KAgNi2F6 (space group Fm-3m, No. 225) was studied in DFT-PBE, where its ρ equals 4.80 g/cm^3, its signed distance to the hull of all other phases (positive above) equals 10 meV per atom and its cohesion energy equals 3.78 eV atom⁻¹.
Within DFT-r2SCAN, CsGaF3 (space group Fm-3m, No. 225) is found to have a formation energy from the elements of -2.76 eV atom⁻¹.
Within DFT-r2SCAN, LiNi5CoO8 (space group P-1) is found to have a calculated E_gap of 0.00 eV.
NaBeP (space group P2_13, No. 198) was studied in r2SCANh, where its formation energy from the elements equals -0.42 eV atom⁻¹.
CsVN2 (space group Fd-3m, No. 227) was studied in DFT-PBE, where its magnetic moment equals 0.00 μB per atom.
Tl2V2HBr5 (space group C2/m, No. 12) was studied in r2SCAN+U+rVV10, where its maximum magnetic moment on an individual atom equals 2.52 μB, its magnetisation μ0M equals 0.00 T and its min(E_non-FM) − EFM equals -133 meV per magnetic atom.
Sm4Fe3PdO12 (space group P-1, No. 2) was studied in DFT-r2SCAN, where its ρ equals 7.49 g/cm^3, its signed distance to the hull of all other phases (positive above) equals 26 meV per atom and its total density of states (TDOS) at EF equals 0.01 per eV per atom.
CsK2ScV2O8 (space group P-3m1, No. 164) was studied in r2SCAN+rVV10, where its average volume per atom equals 15.8 Å³/atom.
LiV2F6 (space group P312, No. 149) (element: V) was studied in PBEsol+U+V (U and V by linear response), where its largest atomic magnetic moment from PBEsol+U+V equals 2.27 μB.
Within r2SCAN+D4, Au2BrCl (space group I4_1md, No. 109) is found to have an average volume per atom of 26.5 Å³/atom.
Tl2Hg2Se3S (space group P1, No. 1) was studied in r2SCAN+rVV10, where its magnetic moment equals 0.00 μB per atom.
In the lab, TeF4 (P212121) shows a volume of 16.07 Å³/atom (diffraction). Within r2SCAN+rVV10, tellurium tetrafluoride (space group P2_12_12_1, No. 19) is found to have an average volume per atom of 14.2 Å³/atom.
Li3LaSb2 (space group P-3m1, No. 164) was studied in DFT-PBE, where its average volume per atom equals 23.2 Å³/atom.
Fe3RuSi4 (space group Cmmm, No. 65) was studied in DFT-r2SCAN, where its average volume per atom equals 10.8 Å³/atom.
orthorhombic sodium perchlorate (space group Cmcm, No. 63) was studied in DFT-HSE06, where its calculated E_gap equals 7.99 eV.
Within DFT-r2SCAN, HgReF6 (space group P4/m, No. 83) is found to have a magnetic moment of 0.00 μB per atom.
LaRh3GaGe (space group P-6m2, No. 187) was studied in DFT-r2SCAN, where its formation energy from the elements equals -0.90 eV atom⁻¹.
Within DFT-r2SCAN, CsNbN2 (space group Fd-3m) is found to have an average volume per atom of 22.0 Å³/atom.
Within DFT-r2SCAN, Rb2NaLaP2 (space group Ibam, No. 72) is found to have a formation energy from the elements of -0.82 eV atom⁻¹.
Experiment gives MnS (NaCl type, Fm-3m) a cohesive energy of 182.6 kcal/mol, or 3.959 eV per atom. Experiment gives MnS (α, cubic, Fm-3m) a density of 4 g/cm³ (298 K). Within DFT-PBE, MnS (space group P-3m1) is found to have a ρ of 3.08 g/cm^3, a signed distance to the hull of all other phases (positive above) of 46 meV per atom and a cohesion energy of 4.09 eV atom⁻¹.
Na2CrCl4 (space group P21/c) was studied in r2SCAN+U, where its magnetic moment equals 0.00 μB per atom.
Within r2SCAN+U, with Yb³⁺ and U = 5 eV, Sr2YbNbO6 (space group P21/c) (U: 5, valence: 3) is found to have a r2SCAN+U bandgap with 4f electrons treated as valence of 3.53 eV.
Within r2SCAN+U, AgCrF4 (space group P2_1/c, No. 14) is found to have a calculated min. direct gap of 2.46 eV.
Within r2SCAN+rVV10, CsBa7Ge3Bi (space group Pm, No. 6) is found to have a formation energy from the elements of -0.69 eV atom⁻¹.